DFT results

Compound; Space group; System; Functional; Result; experimental value
AlB2-type ScB2; -; +4.5% shear, axes [11-20] and [0001]; DFT (r2SCAN); "density of states within about 0.2 eV of the Fermi level 0.281 states/eV per atom; mean Fermi velocity 6.286 10⁵ m/s; Drude plasma energy (mean over directions) 5.567 eV; resistivity times mean free path, ρλ (mean over directions) 10.62 10⁻¹⁶ Ω m²; energy relative to the unstrained cell 12.04 meV/atom; shear stress 8.539 GPa"; -
Mo; Im-3m; +0.8% biaxial strain in the (001) plane; DFT (r2SCAN); "density of states within about 0.2 eV of the Fermi level 0.569 states/eV per atom; mean Fermi velocity 8.192 10⁵ m/s; Drude plasma energy (mean over directions) 8.538 eV; Drude plasma energy (in the basal plane) 8.524 eV; Drude plasma energy (along c) 8.567 eV; resistivity times mean free path, ρλ (mean over directions) 6.344 10⁻¹⁶ Ω m²"; "Mo (Im-3m): product of resistivity and mean free path = 6.2 10⁻¹⁶ Ω m² (film, 295 K, by Fuchs' model, Fuchs-Sondheimer fit of resistivity against thickness); unstrained Mo (Im-3m): plasma energy = 7.46 eV (by Drude fit to optical constants), plasma energy = 5.78 eV (from infrared Drude fit, optical)"